DFT results

PBEsol gives Pt3Ag2Cu7 in P-4m2 a V/N of 13.2 Å^3/atom. PBEsol gives t-hafnium(IV) oxide (+0.5% biaxial strain in the (001) plane) a strain energy of 0.918 meV per atom and an average in-plane stress (tensile positive) of 3.042 GPa. EAM (force field) predicts that purple plague (gold dialuminide) in Fm-3m has a softest optical mode frequency at q = 0 (negative if unstable) of 166.5 cm-1. PBEsol gives tetragonal yttrium platinum cadmium phosphide YPt2CdP in P4/nmm (on the lattice of YPt2InP) a mean nearest-neighbour distance of 2.638 Å and a mean distance between the cadmium site and the 5 closest atoms of 2.647 Å. rev-vdW-DF2 predicts that cubic ZrO2 in Fm-3m has a V/N of 11.0 Å^3/atom. As measured, it has a volume of 11.34 Å³/atom (diffraction). r2SCAN gives trigonal NbSi2C3 in P3m1 a V/N of 11.7 Å^3/atom. PBE gives rhombohedral AlBP2 in R3m a calculated E_gap of 0.45 eV. revPBE predicts that rock-salt NaCl in Fm-3m has a B0 of 20 GPa. In experiments on it, the bulk modulus is 24.9 GPa (295 K, Voigt-Reuss-Hill average of measured elastic constants). LDA gives wurtzite mercury(II) telluride a density ρ of 8.100 g/cm^3, a mean nearest-neighbour distance of 2.794 Å, a unit-cell edge length a of 4.557 Å, a unit-cell parameter c of 7.482 Å and a mean distance between the mercury site and the 4 closest atoms of 2.796 Å. Measurements on HgTe (F-43m) find a density of 8.17 g/cm³. PBE gives cubic vanadium cobalt silicide VCoSi in F-43m a V/N of 13.2 Å^3/atom. When VCoSi (Pnma) is measured, the volume is 12.23 Å³/atom (293 K, diffraction). CHGNet 0.3.0 (machine-learned potential) gives SrBaHf2O6 in P4/mmm (-0.8% biaxial strain in the (110) plane) a V/N of 14.4 Å^3/atom. PET-OMAD-S (machine-learned potential) gives Cu2ZrSb2 in P-3m1 a heat of formation of -0.24 eV per atom. non-SCC DFTB (tight binding) predicts that 2H-carborundum in P6_3mc (started as wurtzite) has a relative energy vs. the Imm2 polymorph of -582.4 meV per atom. GFN1-xTB (tight binding) gives hexagonal tungsten niobium sulfide W3NbS8 in P-6m2 a V/N of 16.9 Å^3/atom. PW91 predicts that HfZrS3O in Amm2 has a calculated E_gap of 0.00 eV. PBE predicts that wurtzite boron nitride has an isotropic shear modulus μ (Hill approximation) of 383.4 GPa, a VRH-averaged elastic modulus E of 858.1 GPa, an elastic tensor component C11 of 927.1 GPa, an elastic tensor component C12 of 133.7 GPa and an elastic tensor component C13 of 57.26 GPa. Experimentally, BN (cubic, F-43m) has a shear modulus of 409 GPa (isotropic average). Experimentally, BN (hexagonal, P63/mmc) has a Young's modulus of 85.495 GPa (ceramic, 298 K, hot-pressed, parallel to pressing).